C15H21Br3 (R3): theory against experiment

### Volume
| source | value | notes |
|---|---|---|
| r²SCAN+rVV10 | 10.21 Å³/atom | calculated |
| lab | 10.84 Å³/atom | 296 K, diffraction |